1. Nb2CSb MAX phase in P63/mmc: GGA-PBEsol V/N 16 Å3/atom
2. copper(I) tetrachloroaluminate in I-4: vdW-DF3-opt2 V/N 23 Å3/atom; vs experiment: CuAlCl4 (Pna21): volume = 25.06 Å³/atom (293 K, diffraction)
3. Ti6Co4CuAg in I4/mmm: optPBE-vdW V/N 14 Å3/atom
4. MgHgTe2 in Pmn21: r²SCAN V/N 32 Å3/atom
5. PbZn4SSe4 in R3m: MACE-MPA-0 (machine-learned potential) V/N 26 Å3/atom
6. CsVN2 in Fd-3m: PBEsol+SOC V/N 18 Å3/atom
7. ordered Sn0.5Ge0.5 in Pmma, at 2 gigapascals: SOGGA V/N 27 Å3/atom
8. In4PSb3 in P-4m2: r²SCAN V/N 33 Å3/atom
9. NbPtAl in F-43m: HSE12 V/N 18 Å3/atom
10. HP1-SiS2 in P21/c, at 4 GPa: PET-OMAD-S+D3(BJ) (machine-learned potential) V/N 18 Å3/atom; vs experiment: SiS2 (I-42d) at ambient pressure: volume = 21.34 Å³/atom (diffraction)
11. nickel germanide in P2_13: r²SCAN V/N 13 Å3/atom; vs experiment: NiGe (Pnma): volume = 13.40 Å³/atom (diffraction)
12. ScHf3O2S2 in P3m1: HSE V/N 14 Å3/atom
13. Sn3SeS5 in R3: HSE06+D3(BJ) V/N 22 Å3/atom
14. barium hexafluorostannate in R-3m, ε_[11-20] = +2%, uniaxial: SevenNet-0 (machine-learned potential) V/N 16 Å3/atom
15. Ga4AlN2Sb3 in R3m: r²SCAN V/N 21 Å3/atom
16. LT-zirconium molybdate: MACE-MPA-0 (machine-learned potential) V/N 20 Å3/atom; vs experiment: volume = 17.87 Å³/atom (diffraction)